K2Mn3Cd5P6 in R3m, no. 160
functional: r2SCAN+rVV10
formation energy: -0.38 eV/atom

MnS2 in Pnnm, no. 58
functional: PBE
formation energy: -0.54 eV/atom
experimental value: MnS2 (hauerite, Pa-3): formation enthalpy -223.8 kJ/mol, or -0.7732 eV/atom (298 K)

K2MgZnSb2 in P-4m2, no. 115
functional: rev-vdW-DF2
formation energy: -0.51 eV/atom

BaMgSbF in P4/nmm, no. 129
functional: HSE06
formation energy: -2.12 eV/atom

Ba2TiPoO6 in Fm-3m, no. 225
functional: HSE06
formation energy: -2.47 eV/atom

CsY2CuTe4 in Cmcm, no. 63
functional: r²SCAN
formation energy: -1.37 eV/atom

HfZrAs2Br2 in Pmm2, no. 25
functional: r2SCAN+rVV10
formation energy: -1.21 eV/atom

FrTaCl6 in P63mc, no. 186
functional: HSEsol
formation energy: -1.71 eV/atom

NaAlTe2 in P-4m2
functional: r²SCAN
formation energy: -0.78 eV/atom

LuCo2Si2 in I4/mmm, no. 139
functional: PBE
formation energy: -0.81 eV/atom

CsClF2 in I4/mcm, no. 140
functional: r²SCAN
formation energy: -1.82 eV/atom

FeAsO4 in Cmcm
functional: r2SCANh
formation energy: -1.53 eV/atom
experimental value: FeAsO4 (P21/c): formation enthalpy -899 kJ/mol (298.15 K, calorimetry)

Ti2Ru4ZnAl in P4/mmm, no. 123
functional: r²SCAN
formation energy: -0.60 eV/atom

CaWMoO7 in P-1, no. 2
functional: r²SCAN
formation energy: -2.46 eV/atom

Ag4Zr2Si3O12 in R-3c, no. 167
functional: r²SCAN
formation energy: -2.38 eV/atom

Cs6AuSbTe in Imm2, no. 44
functional: r2SCAN+rVV10
formation energy: -0.69 eV/atom